tetragonal CsRbK₄Te₂H₂ (space group I4/mmm, #139) was studied in revTPSS (remark: doubtful: the cell and its end members may not have kept one structure), where its energy of mixing from RbK2TeH and CsK2TeH in the P4/mmm structure equals -0.236 meV/atom.
MoCo (space group P4/mmm) was studied in DFT-LDA, where its volume equals 12.2 Å³ per atom.
orthorhombic CoPt₂ (space group Immm, #71) was studied in MACE-MPA-0 (machine-learned potential), where its formation energy equals -0.06 eV per atom.
Within PET-OMat-S (machine-learned potential), orthorhombic Cd₄ZnSe₂Te₃ (space group Imm2, #44) is found to have a volume of 32.3 Å³ per atom.
Within DFT-LDA, orthorhombic Be₄Se₃S (space group Amm2, #38) (remark: doubtful: it includes the strain energy of another functional's geometry) is found to have an energy of mixing from BeS and BeSe in the P42/mnm structure of 9.305 meV/atom.
Within MACE-MPA-0 (machine-learned potential), rhombohedral ZrNb₃C₃ (space group R3m, #160) is found to have a volume of 13.1 Å³ per atom.
Within SevenNet-0+D3(BJ) (machine-learned potential), orthorhombic Al₃InO₄Cl₄ (space group Fmm2, #42) is found to have a volume of 16.4 Å³ per atom.
Within MS2, A15 Nb₃Pt (space group Pm3̄n, #223) is found to have a volume of 17.0 Å³ per atom. When it is measured, the volume is 16.96 Å³/atom (diffraction).
rhombohedral YNiSi₂ (space group R3̄m, #166) was studied in DFT (r2SCAN), where its formation energy equals -0.81 eV per atom.
TiSi6C7 (space group R3m) was studied in DFT (r2SCAN), where its mean electron effective mass equals 1.00 electron masses.
Cd2Zn3S3Se2 (space group R3m) was studied in AM05, where its calculated smallest direct gap equals 0.901 eV.
HfTiTe4 (space group P2/m) (at 1.5 GPa) was studied in r2SCAN+D3(BJ), where its lowest optical phonon at the zone centre (negative if imaginary) equals 78.30 cm⁻¹.